Calculated properties

PBE predicts that cubic PdTi3O in Pm-3m has an average volume per atom of 13.8 Å3/atom.
PBE predicts that cubic NiBSe in P213 has a crystal density of 6.43 g cm⁻³, a formation energy with respect to competing phases of 586 meV/atom, a cohesive energy (E_coh) of 4.19 eV atom⁻¹ and a total density of states (TDOS) at EF of 0.56 per eV per atom.
r2SCAN predicts that AgCuF3 in C2/c has a crystal density of 6.13 g cm⁻³, a formation energy with respect to competing phases of -22 meV/atom and a cohesive energy (E_coh) of 3.46 eV atom⁻¹.
r2SCAN+rVV10 predicts that Sc2BPS6 in R3 has a crystal density of 2.69 g cm⁻³ and a cohesive energy (E_coh) of 4.97 eV atom⁻¹.
As measured, Li2C2O4 (P21/c) has a formation enthalpy of -1375 kJ/mol (powder, 298.15 K, solution calorimetry). r2SCAN predicts that triclinic Li2C2O4 in P1 has a heat of formation of -1.67 eV atom⁻¹.
r2SCAN+U+rVV10 gives orthorhombic TiICl2 in Cmcm a max. atomic moment of 0.77 Bohr magnetons, a magnetic polarization J of 0.00 T and an E(lowest non-FM order) − E(FM) of -85 meV per magnetic atom.
PBE predicts that rhombohedral AlZn3Sc2 in R-3m has a heat of formation of -0.40 eV atom⁻¹.
HSE06 gives orthorhombic MnMgS2 in Pnnm a calculated direct gap Eg^dir of 3.06 eV.